Compound, Space group, System, lab value, Theory, Remark, Highest Γ-point phonon frequency [cm⁻¹]
InAl2, P-3m1, -1% biaxial strain in the (0001) plane, -, PET-MAD-S 1.6 (machine-learned potential), without LO-TO splitting, 289
rhombohedral Y2TeS, R-3m, -, -, GGA-PBEsol, without LO-TO splitting, 319
tetragonal V2PdNi3, P4/mmm, -, -, HSE, without LO-TO splitting, 299
6H-ZnS, P63mc, -, "ZnS (F-43m): highest zone-centre phonon = 277.5 cm⁻¹ (16 K, Raman scattering)", GGA-PBEsol, without LO-TO splitting, 338
wurtzite CdO, P63mc, -2% uniaxial strain along [11-20], "unstrained CdO (rocksalt, Fm-3m): highest zone-centre phonon = 262 cm⁻¹ (infrared measurements)", AM05, without LO-TO splitting, 441
trigonal Pb4Zn2Se5Te, P-3m1, -, -, HSE, without LO-TO splitting, 162
CrTiSiC3, P3m1, -, -, PET-OMat-S (machine-learned potential), without LO-TO splitting, 752
Cu2HgSiSSe3, Cm, -, -, PET-MAD-S 1.6 (machine-learned potential), without LO-TO splitting, 448